Task: estimate the r²SCAN result for NbFeGe2 (space group Pmmn) (moments aligned in the same direction).
Answer: volume 15.3 Å³ per atom

Task: estimate the rev-vdW-DF2 result for MoNb2Se3Te3 (space group P3m1).
Answer: volume 23.7 Å³ per atom

Q: What does r²SCAN give for GaS (space group I4/mmm)?
A: The volume is 17.9 Å³ per atom.
Experiment gives GaS (P63/mmc) a volume of 21.57 Å³/atom (diffraction).

Q: What does HSE06+D3 give for Mo2W2S7Te (space group P3m1) (+0.8% uniaxial strain along [11-20])?
A: The volume is 18.7 Å³ per atom.

Task: estimate the r²SCAN result for GaInZn2Rh8Sc4 (space group I4/mmm).
Answer: volume 15.3 Å³ per atom

Q: What does GGA-PBEsol give for TaVSi2As2 (space group P4mm)?
A: The volume is 14.9 Å³ per atom.

Task: estimate the SevenNet-l3i5 (machine-learned potential) result for TiSc2O (space group P63/mmc) (-1% (0001) biaxial strain).
Answer: volume 15.8 Å³ per atom

Q: What does PET-OMat-S (machine-learned potential) give for cubic Laves phase Pt2Yb?
A: The volume is 18.5 Å³ per atom.
In the lab, it shows a volume of 17.90 Å³/atom (diffraction).